r2SCAN+U predicts that Na₂CrF₄ (sodium chromium fluoride) (P2₁/c) has a volume of 13 Å³/atom. In the lab, Na2CrF4 (P21/c) shows a volume of 12.92 Å³/atom (diffraction).
r2SCAN+D4 gives Ti4CCl4 (P2/m) a volume of 17 Å³/atom.